formula  symmetry  system  functional  result  expt.
hexagonal ordered WSe₁.₅Te₀.₅  P-6m2  -  HSEsol  calculated minimum direct band gap 1.190 eV  -
triclinic C₆H₁₄Cl₂N₂O₂Zn  P-1  pressurized to 6 GPa  rVV10  calculated minimum direct band gap 3.925 eV  -
trigonal VBaAsO₆  P312  -  HSE06 hybrid DFT  calculated minimum direct band gap 2.949 eV  -
2H-NiBaO₃  -  under biaxial strain of +2% in the (0001) plane  TASK  calculated minimum direct band gap 1.805 eV  -
montroydite (HgO)  Pnma  -  HSE06+D3(BJ)  calculated minimum direct band gap 2.630 eV  -
orthorhombic MgPbSe₂  Amm2  lattice fixed to that of PbCdSe₂  r2SCAN+rVV10  calculated minimum direct band gap 1.308 eV  -
HfS3  P21/m  -0.5% uniaxial strain along [010]  SCAN0  calculated minimum direct band gap 2.867 eV  HfS3 (monoclinic ZrSe3-type, P21/m): smallest direct gap 2.3 eV (nanostructure, UV-vis-NIR absorption)
rhombohedral GeTeF₆  R-3  pressurized to 15 GPa  HSE06 hybrid DFT  calculated minimum direct band gap 3.271 eV; hole effective mass (harmonic mean over directions) 0.598 m0  -